DFT results

Formula  Symmetry  Case  Theory  Remark  Result  measured
Li8PbO6  R-3  -3% biaxial strain in the (11-20) plane, other dimensions held  PBEsol  -  mean electron mass 0.74 electron masses  -
HfTaWC  P-6m2  -  MACE-MPA-0 (machine-learned potential)  -  energy of formation -0.2 eV per atom  -
scandium niobate (ScNbO$_{4}$)  P-4m2  -  PBE  doubtful  mean electron mass 0.64 electron masses  -
Ag$_{2}$AuIrLu$_{4}$  R-3m  -  MACE-MPA-0 (machine-learned potential)  -  volume 21 Å³ per atom  -
Ni$_{2}$RbCs$_{2}$F$_{9}$  P6$_{3}$/mmc  -  PBE+U  -  largest spin moment on one atom 2.290 μB  -
IrPtSi4  P4/mmm  +3% shear strain between [100] and [001]  PET-OMat-S (machine-learned potential)  -  energy relative to the unstrained cell 0.839 meV/atom; shear stress 0.562 GPa  -
B2 ZnEr  -  -1% uniaxial strain along [110]  PBE  -  net moment 1.2 μB per atom  -
3R-MoSSe  R3m  +2% biaxial strain in the (0001) plane  HSE06@PBE  -  calculated smallest direct gap 1.889 eV  -
FeMnB$_{8}$  P2/m  -  r2SCAN  doubtful  density of states within about 0.2 eV of the Fermi level 0.158 states/eV per atom; spin polarisation near the Fermi level -26.18 %  -
MoWTe$_{4}$  -  2D sheet, +1% biaxial strain in its plane  Stillinger-Weber (force field)  without LO-TO splitting  top optical phonon 315 cm⁻¹  -
PbGeSiN$_{4}$  Pm  -  PBE+D3(BJ)  doubtful  hole mass (harmonic mean over directions) 1.527 m_e  -
rock-salt ZnO  Fm-3m  -  PBEsol  -  volume 10 Å³ per atom  ZnO (P63mc): volume 11.90 Å³/atom (293 K, diffraction)
ZrS2  P21/c  -  PBEsol  -  calculated smallest direct gap 0.848 eV  -
Sn2SSe  -  sheet  LAK  -  electron affinity 3.0 eV  -
Ge$_{2}$SiC  P3m1  +3% biaxial strain in the (0001) plane  PBE  -  calculated band gap 0.0 eV  -
SbAsP$_{2}$  P1  -  LDA  without LO-TO splitting  top optical phonon 331 cm⁻¹  -